LDA run on ScNb2Si2 (P4/mbm), neutral Nb vacancy, 30-atom cell finished: density of electronic states g(E) within roughly 0.4 eV on either side of the Fermi level = 0.605 states/eV per atom
PBEsol run on Hf6Zr2C4N (C2/m) (remark: doubtful: the average over energy may be far from the value at the Fermi level itself, and can even change the other way) finished: density of electronic states g(E) within roughly 0.4 eV on either side of the Fermi level = 0.355 states/eV per atom
LDA+U run on SrPuO4 (R-3m) finished: highest spin magnetic moment among all atomic sites = 2.496 Bohr magnetons
r2SCAN run on Ba2CaMg3 (P4/mmm) finished: a = 4.219 angstrom, c-axis lattice parameter = 12.88 angstrom
PBEsol run on Ti2CoIn (C2/m) finished: density of electronic states g(E) within roughly 0.2 eV on either side of the Fermi level = 0.889 states/eV per atom
HSE06 run on KAs2 (C2/m), (110) surface, 13.7 Å film finished: specific surface energy = 0.5 J/m²
PBEsol run on VW3Ir4 (Imm2) finished: mean atomic volume = 15 Å3/atom
WC run on Zr6ZnBi2 (P-62m) finished: calculated energy band gap = 0.0 eV
DD-r2SCANH run on KIBr2 (R-3m), Te substituting for Br, 1 in 14 (remark: doubtful) finished: calculated largest gap near EF = 2.354 eV
mBEEF run on Ni2SnSb (Pbcm), (100) surface, 7.9 Å film finished: E_vac − EF = 4.7 eV
PBEsol run on ordered In0.8Al0.2As0.6Sb0.4 (P1), Hf atom occupying an In lattice site (site 2 of 4), 1 in 12 (remark: doubtful) finished: ΔE_sub = 0.9 eV
HSE06 run on Fe3Ge (Pm-3m) (remark: doubtful) finished: spin polarization near the Fermi level = -41.88 %
SOGGA11 run on chalcopyrite copper indium disulfide (I-42d), B atom occupying a Cu lattice site, 1 in 8 (remark: doubtful: it includes the strain energy of another functional's geometry) finished: ΔE_sub = 2.2 eV
WC run on Pd5CuGa6 (C2/m), neutral Cu on the Pd site (site 3 of 3), 36-atom cell, from the pure elements (remark: doubtful: it includes the strain energy of another functional's geometry) finished: E_f = 1.1 eV
PBEsol run on M-type gadolinium orthotantalate, (010) surface, 11.0 Å film finished: VBM depth below vacuum = 7.0 eV
PBEsol run on Ta2Ru5As (Pbam) finished: wavenumber of the lowest-lying optical phonon at the Brillouin zone centre (negative if imaginary) = 50.69 cm⁻¹
r2SCAN+SOC run on Pd5Au2Zn2 (C2/m), (010) surface, 7.9 Å film finished: E_vac − EF = 4.9 eV
PBEsol run on B2 cobalt monosilicide, Fe atom occupying a Si lattice site, 1 in 16 finished: density of electronic states g(E) within roughly 0.4 eV on either side of the Fermi level = 0.752 states/eV per atom, spin polarization near the Fermi level = -44.57 %, total spin moment ms of the cell = 12.3 Bohr magnetons, highest spin magnetic moment among all atomic sites = 2.732 Bohr magnetons
r2SCAN run on Ta2VFe3 (P63/mmc), (10-10) surface, 4.2 Å film (remark: doubtful: it includes the strain energy of another functional's geometry) finished: specific surface energy = 3.0 J/m²
PBEsol run on Ca2BiF (P4/nmm) finished: elastic tensor component C13 = 19.28 GPa, elastic tensor component C33 = 118.1 GPa, elastic tensor component C44 = 17.18 GPa, ν (Hill average) = 0.261, longitudinal wave velocity of the polycrystalline aggregate = 3.913 km/s, polycrystalline transverse sound velocity = 2.224 km/s
HSE12s run on MnSb2O6 (P-31m) finished: calculated energy band gap = 3.1 eV [observed: MnSb2O6 (P321): band gap 1.78 eV (nanostructure, photoacoustic spectroscopy)]
r2SCAN+D3(BJ)-ATM run on Sr4GeSeI2 (P2/m) finished: calculated largest gap near EF = 0.308 eV, calculated ε(lowest unoccupied) − ε(highest occupied) = 0.308 eV
PBEsol run on Tl2InBiBr6 (R3), neutral interstitial O, 30-atom cell finished: maximum atomic displacement in the host lattice = 2.184 angstrom
BEEF-vdW run on Pt2CuIn4 (R-3m), (10-11) surface, 7.4 Å film (remark: doubtful: it includes the strain energy of another functional's geometry) finished: specific surface energy = 0.7 J/m²